DFT results

crystal, symmetry, system, method, result, experimental value
Cd3ZnS4, "P-43m, No. 215", -, HSE06 hybrid DFT, computed lowest direct band-gap energy E_dir 2.163 eV, -
Cd2InGa3O8, "R-3m, No. 166", -, GGA-PBEsol, computed lowest direct band-gap energy E_dir 1.431 eV, -
MgZnO2, "C222, No. 21", -, HISS, computed lowest direct band-gap energy E_dir 4.680 eV, "MgZnO2 (alloy, P63mc): band gap 4.5 eV (film)"
PbSn4SeTe4, "I4mm, No. 107", -, HISS, computed lowest direct band-gap energy E_dir 0.482 eV; reciprocal of the direction-averaged inverse hole effective mass 0.095 m_e, -
HgBe3S3Se, "R3m, No. 160", uniaxially strained by +1% along [11-20], vdW-DF2, computed lowest direct band-gap energy E_dir 0.840 eV, -
P2S3 (diphosphorus trisulfide), "Pnma, No. 62", -, SCAN+rVV10, computed lowest direct band-gap energy E_dir 1.151 eV, -
HfSe2 (hafnium(IV) selenide), "R-3m, No. 166", -, DFT-LDA, computed lowest direct band-gap energy E_dir 1.297 eV, "HfSe2 (1T, P-3m1): smallest direct gap 2.02 eV (reflectivity)"
GaAl2N3, "Immm, No. 71", "(010) biaxial strain, ε = +0.75%", evGW0@r²SCAN, computed lowest direct band-gap energy E_dir 4.511 eV, "GaAl2N3 (alloy, P63mc): band gap 4.87 eV (film, optical transmittance and reflectance)"